First-principles data

- TiFeO3 (R3c): WC (remark: doubtful) electronic density of states near the Fermi level (within about 0.2 eV) 0.408 states/eV per atom, spin polarisation of the electronic states near the Fermi level -99.86 %
- GdLuO₃ (No. 156): r2SCAN reciprocal of the direction-averaged inverse hole effective mass 0.913 m_e, maximum local spin moment 6.747 μ_B
- Pd2CuIn (P-6m2), at 4 GPa: PBEsol electronic density of states near the Fermi level (within about 0.2 eV) 0.527 states/eV per atom
- ordered PbSi₁.₅Ge₂.₅ (No. 119): PBE total DOS at the Fermi energy 0.043 states/eV per atom
- lonsdaleite Si, uniaxially strained by -1% along [1-100]: PW91 energy relative to the unstrained structure 1.074 meV/atom, stress along the uniaxial loading direction (positive for tension) -1.672 GPa
- CoNiSi₄ (No. 166): r2SCAN electronic density of states near the Fermi level (within about 0.2 eV) 0.168 states/eV per atom
- O₆PbSn₂Sr (No. 25): MACE-MPA-0 (machine-learned potential) polycrystalline shear modulus in the Voigt-Reuss-Hill approximation 71.66 GPa, Young's modulus (Voigt–Reuss–Hill average) 179.1 GPa, νH 0.249, longitudinal sound velocity vl (polycrystalline) 5.388 km/s, aggregate shear-wave velocity VS 3.113 km/s, elastic Debye temperature θD 425.8 K
- O₆Si₂Sn (No. 5): r2SCAN calculated density 3.558 g/cc, mean distance to the closest neighbouring atom 1.653 Å, a-axis lattice constant 9.219 Å, lattice parameter b 4.839 Å, lattice parameter c 5.667 Å, lattice parameter β (conventional cell) 90.58 deg
- AlGa₅P₆ (No. 8): PBE average volume per atom 20.8 Å^3/atom
- Co (No. 225): PBEsol average volume per atom 10.4 Å^3/atom; vs measured: volume = 11.17 Å³/atom (diffraction)
- Ge₃Ta₅ (No. 140), (001)-plane biaxial strain: -0.75%: PBE average volume per atom 16.7 Å^3/atom
- Au₂CaO₄ (No. 88): PBE (remark: doubtful: it includes the strain energy of another functional's geometry) enthalpy of formation -1.11 eV per atom
- BiSbSeTe₂ (No. 160), P = 6 GPa: PBE+D3 lowest zone-center optical phonon frequency (negative if imaginary) 58.14 1/cm
- NbVW2 (Cm): PBE calculated density 13.35 g/cc, mean distance to the closest neighbouring atom 2.701 Å, a-axis lattice constant 10.51 Å, lattice parameter b 8.953 Å, lattice parameter c 6.927 Å, lattice parameter β (conventional cell) 128.7 deg
- CuN₂P (No. 122): PET-MAD-S 1.6 (machine-learned potential) average volume per atom 9.5 Å^3/atom
- L10 ZnPd (P4/mmm): PBE mean distance to the closest neighbouring atom 2.673 Å, a-axis lattice constant 2.916 Å, lattice parameter c 3.402 Å, ⟨d⟩ from the Zn site to its 12 NNs 2.754 Å; vs measured: a = 2.899, c = 3.346 Å (diffraction)